Calculated properties

Zr5Ge2Sb [I4/mcm] / DFT (r2SCAN) (remark: metallic, and in good metals electrons carry most of the heat) / bulk modulus divided by modulus of rigidity 1.73 / longitudinal sound velocity vL 5.52 km/s / transverse sound velocity 3.16 km/s / average speed of sound 3.51 km/s / characteristic Debye temperature Θ 381 K / minimum lattice thermal conductivity κ_min 0.88 W m⁻¹ K⁻¹
orthorhombic CoHoO3 / r²SCAN+U / bulk modulus divided by modulus of rigidity 1.99 / longitudinal sound velocity vL 6.51 km/s / transverse sound velocity 3.57 km/s / average speed of sound 3.98 km/s / characteristic Debye temperature Θ 548 K / minimum lattice thermal conductivity κ_min 1.6 W m⁻¹ K⁻¹
V6InSn intermetallic [Pm-3, no. 200] / DFT (r2SCAN) (remark: metallic, and in good metals electrons carry most of the heat) / bulk modulus divided by modulus of rigidity 1.78 / longitudinal sound velocity vL 5.31 km/s / transverse sound velocity 3.01 km/s / average speed of sound 3.35 km/s / characteristic Debye temperature Θ 396 K / minimum lattice thermal conductivity κ_min 0.99 W m⁻¹ K⁻¹
CaMnO2 [Pmmn] / r²SCAN+U / bulk modulus divided by modulus of rigidity 1.95 / longitudinal sound velocity vL 7.29 km/s / transverse sound velocity 4.02 km/s / average speed of sound 4.48 km/s / characteristic Debye temperature Θ 578 K / minimum lattice thermal conductivity κ_min 1.6 W m⁻¹ K⁻¹
Ca4Al3Ge [Pmm2] / DFT (r2SCAN) (remark: metallic, and in good metals electrons carry most of the heat) / bulk modulus divided by modulus of rigidity 1.64 / longitudinal sound velocity vL 5.45 km/s / transverse sound velocity 3.16 km/s / average speed of sound 3.51 km/s / characteristic Debye temperature Θ 346 K / minimum lattice thermal conductivity κ_min 0.72 W m⁻¹ K⁻¹
BNNiSr [P4/nmm, no. 129] / DFT (r2SCAN) (remark: metallic, and in good metals electrons carry most of the heat) / bulk modulus divided by modulus of rigidity 1.82 / longitudinal sound velocity vL 6.07 km/s / transverse sound velocity 3.41 km/s / average speed of sound 3.80 km/s / characteristic Debye temperature Θ 479 K / minimum lattice thermal conductivity κ_min 1.3 W m⁻¹ K⁻¹
Ti3Pt2Au [P4/mmm] / DFT (r2SCAN) (remark: metallic, and in good metals electrons carry most of the heat) / bulk modulus divided by modulus of rigidity 2.27 / longitudinal sound velocity vL 4.83 km/s / transverse sound velocity 2.54 km/s / average speed of sound 2.84 km/s / characteristic Debye temperature Θ 337 K / minimum lattice thermal conductivity κ_min 0.87 W m⁻¹ K⁻¹
silver cadmium aluminum telluride AgCdAlTe3 [Cm, no. 8] / r²SCAN+rVV10 / bulk modulus divided by modulus of rigidity 3.13 / longitudinal sound velocity vL 3.48 km/s / transverse sound velocity 1.65 km/s / average speed of sound 1.85 km/s / characteristic Debye temperature Θ 174 K / minimum lattice thermal conductivity κ_min 0.38 W m⁻¹ K⁻¹
ClH2O2Tb [P21/m, no. 11] / DFT (r2SCAN) / bulk modulus divided by modulus of rigidity 1.93 / longitudinal sound velocity vL 4.03 km/s / transverse sound velocity 2.23 km/s / average speed of sound 2.48 km/s / characteristic Debye temperature Θ 324 K / minimum lattice thermal conductivity κ_min 0.90 W m⁻¹ K⁻¹
Ag3Cl2F6P [C2/m, no. 12] / DFT (r2SCAN) / bulk modulus divided by modulus of rigidity 3.47 / longitudinal sound velocity vL 2.54 km/s / transverse sound velocity 1.16 km/s / average speed of sound 1.31 km/s / characteristic Debye temperature Θ 153 K / minimum lattice thermal conductivity κ_min 0.42 W m⁻¹ K⁻¹
BaSrGeSe4 [P21/m] / r²SCAN+rVV10 / bulk modulus divided by modulus of rigidity 2.28 / longitudinal sound velocity vL 3.31 km/s / transverse sound velocity 1.74 km/s / average speed of sound 1.95 km/s / characteristic Debye temperature Θ 188 K / minimum lattice thermal conductivity κ_min 0.40 W m⁻¹ K⁻¹
Hf2V2GeSi [P4mm] / DFT (r2SCAN) (remark: metallic, and in good metals electrons carry most of the heat) / bulk modulus divided by modulus of rigidity 1.96 / longitudinal sound velocity vL 5.43 km/s / transverse sound velocity 2.99 km/s / average speed of sound 3.34 km/s / characteristic Debye temperature Θ 393 K / minimum lattice thermal conductivity κ_min 1.0 W m⁻¹ K⁻¹
Cl5O6Si2Tb3 [C2/m, no. 12] / DFT (r2SCAN) / bulk modulus divided by modulus of rigidity 1.95 / longitudinal sound velocity vL 4.81 km/s / transverse sound velocity 2.65 km/s / average speed of sound 2.96 km/s / characteristic Debye temperature Θ 327 K / minimum lattice thermal conductivity κ_min 0.78 W m⁻¹ K⁻¹
cobalt platinum arsenide CoPt5As [P4/mmm, no. 123] / DFT (r2SCAN) (remark: metallic, and in good metals electrons carry most of the heat) / bulk modulus divided by modulus of rigidity 2.86 / longitudinal sound velocity vL 4.33 km/s / transverse sound velocity 2.12 km/s / average speed of sound 2.38 km/s / characteristic Debye temperature Θ 283 K / minimum lattice thermal conductivity κ_min 0.76 W m⁻¹ K⁻¹
Sr2CaSnS4 [P2/m] / r²SCAN+rVV10 / bulk modulus divided by modulus of rigidity 1.68 / longitudinal sound velocity vL 5.27 km/s / transverse sound velocity 3.04 km/s / average speed of sound 3.37 km/s / characteristic Debye temperature Θ 341 K / minimum lattice thermal conductivity κ_min 0.73 W m⁻¹ K⁻¹
barium cadmium sulfide BaCdS2 [Pnma, no. 62] / r²SCAN+rVV10 / bulk modulus divided by modulus of rigidity 2.04 / longitudinal sound velocity vL 3.97 km/s / transverse sound velocity 2.16 km/s / average speed of sound 2.41 km/s / characteristic Debye temperature Θ 242 K / minimum lattice thermal conductivity κ_min 0.52 W m⁻¹ K⁻¹
ScNbPt6 intermetallic [P4/mmm, no. 123] / DFT (r2SCAN) (remark: metallic, and in good metals electrons carry most of the heat) / bulk modulus divided by modulus of rigidity 2.13 / longitudinal sound velocity vL 4.78 km/s / transverse sound velocity 2.57 km/s / average speed of sound 2.87 km/s / characteristic Debye temperature Θ 341 K / minimum lattice thermal conductivity κ_min 0.88 W m⁻¹ K⁻¹
hafnium silver gold nitride Hf4AgAuN2 [Amm2, no. 38] / DFT (r2SCAN) (remark: metallic, and in good metals electrons carry most of the heat) / bulk modulus divided by modulus of rigidity 2.09 / longitudinal sound velocity vL 4.58 km/s / transverse sound velocity 2.48 km/s / average speed of sound 2.77 km/s / characteristic Debye temperature Θ 330 K / minimum lattice thermal conductivity κ_min 0.85 W m⁻¹ K⁻¹
Mg5Na2O16P4 [P-1, no. 2] / DFT (r2SCAN) / bulk modulus divided by modulus of rigidity 1.56 / longitudinal sound velocity vL 7.33 km/s / transverse sound velocity 4.31 km/s / average speed of sound 4.78 km/s / characteristic Debye temperature Θ 636 K / minimum lattice thermal conductivity κ_min 1.8 W m⁻¹ K⁻¹
Ti3NbAl3 intermetallic [P63/m, no. 176] / DFT (r2SCAN) (remark: metallic, and in good metals electrons carry most of the heat) / bulk modulus divided by modulus of rigidity 1.80 / longitudinal sound velocity vL 7.02 km/s / transverse sound velocity 3.97 km/s / average speed of sound 4.42 km/s / characteristic Debye temperature Θ 518 K / minimum lattice thermal conductivity κ_min 1.3 W m⁻¹ K⁻¹
barium scandium molybdenum oxide Ba3Sc2MoO9 [P-3m1, no. 164] / DFT (r2SCAN) / bulk modulus divided by modulus of rigidity 1.59 / longitudinal sound velocity vL 6.65 km/s / transverse sound velocity 3.88 km/s / average speed of sound 4.31 km/s / characteristic Debye temperature Θ 533 K / minimum lattice thermal conductivity κ_min 1.4 W m⁻¹ K⁻¹
HTeO3 [Pna21] / r²SCAN+rVV10 / bulk modulus divided by modulus of rigidity 1.40 / longitudinal sound velocity vL 4.33 km/s / transverse sound velocity 2.62 km/s / average speed of sound 2.89 km/s / characteristic Debye temperature Θ 383 K / minimum lattice thermal conductivity κ_min 1.1 W m⁻¹ K⁻¹
sodium lanthanum osmium iodide NaLa6OsI12 [R-3, no. 148] / r²SCAN+rVV10 / bulk modulus divided by modulus of rigidity 1.71 / longitudinal sound velocity vL 2.44 km/s / transverse sound velocity 1.40 km/s / average speed of sound 1.56 km/s / characteristic Debye temperature Θ 134 K / minimum lattice thermal conductivity κ_min 0.24 W m⁻¹ K⁻¹
Ba3C3N3Ni [P63/m, no. 176] / DFT (r2SCAN) (remark: metallic, and in good metals electrons carry most of the heat) / bulk modulus divided by modulus of rigidity 2.37 / longitudinal sound velocity vL 4.28 km/s / transverse sound velocity 2.22 km/s / average speed of sound 2.49 km/s / characteristic Debye temperature Θ 268 K / minimum lattice thermal conductivity κ_min 0.63 W m⁻¹ K⁻¹
platinum bismuth selenide PtBi2Se [R-3m, no. 166] / r²SCAN+rVV10 (remark: metallic, and in good metals electrons carry most of the heat) / bulk modulus divided by modulus of rigidity 3.75 / longitudinal sound velocity vL 3.16 km/s / transverse sound velocity 1.40 km/s / average speed of sound 1.58 km/s / characteristic Debye temperature Θ 161 K / minimum lattice thermal conductivity κ_min 0.39 W m⁻¹ K⁻¹
PtAg8 intermetallic [I4/mmm, no. 139] / DFT (r2SCAN) (remark: metallic, and in good metals electrons carry most of the heat) / bulk modulus divided by modulus of rigidity 3.29 / longitudinal sound velocity vL 3.78 km/s / transverse sound velocity 1.76 km/s / average speed of sound 1.98 km/s / characteristic Debye temperature Θ 229 K / minimum lattice thermal conductivity κ_min 0.61 W m⁻¹ K⁻¹
uranium cobalt germanide UCoGe [P63/mmc, no. 194] / DFT (r2SCAN) (remark: metallic, and in good metals electrons carry most of the heat) / bulk modulus divided by modulus of rigidity 2.10 / longitudinal sound velocity vL 3.94 km/s / transverse sound velocity 2.13 km/s / average speed of sound 2.38 km/s / characteristic Debye temperature Θ 270 K / minimum lattice thermal conductivity κ_min 0.66 W m⁻¹ K⁻¹
lanthanum molybdenum boride LaMo2B6 [Immm, no. 71] / DFT (r2SCAN) (remark: metallic, and in good metals electrons carry most of the heat) / bulk modulus divided by modulus of rigidity 1.46 / longitudinal sound velocity vL 8.16 km/s / transverse sound velocity 4.89 km/s / average speed of sound 5.41 km/s / characteristic Debye temperature Θ 730 K / minimum lattice thermal conductivity κ_min 2.1 W m⁻¹ K⁻¹
copper gallium telluride CuGaTe2 [R3m, no. 160] / r²SCAN+rVV10 (remark: metallic, and in good metals electrons carry most of the heat) / bulk modulus divided by modulus of rigidity 2.49 / longitudinal sound velocity vL 3.78 km/s / transverse sound velocity 1.93 km/s / average speed of sound 2.17 km/s / characteristic Debye temperature Θ 215 K / minimum lattice thermal conductivity κ_min 0.47 W m⁻¹ K⁻¹; vs observed: CuGaTe2 (I-42d): longitudinal speed of sound = 3.98 km/s (roughly, by ultrasonic pulses), transverse speed of sound = 2.072 km/s, mean speed of sound = 2.364 km/s (polycrystal, 295 K, ultrasonic pulse-echo); CuGaTe2 (chalcopyrite, I-42d): Debye temperature = 182 K
Y2Co2Ga intermetallic [C2/c, no. 15] / DFT (r2SCAN) (remark: metallic, and in good metals electrons carry most of the heat) / bulk modulus divided by modulus of rigidity 2.58 / longitudinal sound velocity vL 4.40 km/s / transverse sound velocity 2.22 km/s / average speed of sound 2.49 km/s / characteristic Debye temperature Θ 281 K / minimum lattice thermal conductivity κ_min 0.70 W m⁻¹ K⁻¹
YHfCu intermetallic [Cmcm, no. 63] / DFT (r2SCAN) (remark: metallic, and in good metals electrons carry most of the heat) / bulk modulus divided by modulus of rigidity 1.91 / longitudinal sound velocity vL 4.07 km/s / transverse sound velocity 2.26 km/s / average speed of sound 2.52 km/s / characteristic Debye temperature Θ 270 K / minimum lattice thermal conductivity κ_min 0.62 W m⁻¹ K⁻¹
TaNb2As [I-4] / DFT (r2SCAN) (remark: metallic, and in good metals electrons carry most of the heat) / bulk modulus divided by modulus of rigidity 2.63 / longitudinal sound velocity vL 5.37 km/s / transverse sound velocity 2.70 km/s / average speed of sound 3.02 km/s / characteristic Debye temperature Θ 348 K / minimum lattice thermal conductivity κ_min 0.90 W m⁻¹ K⁻¹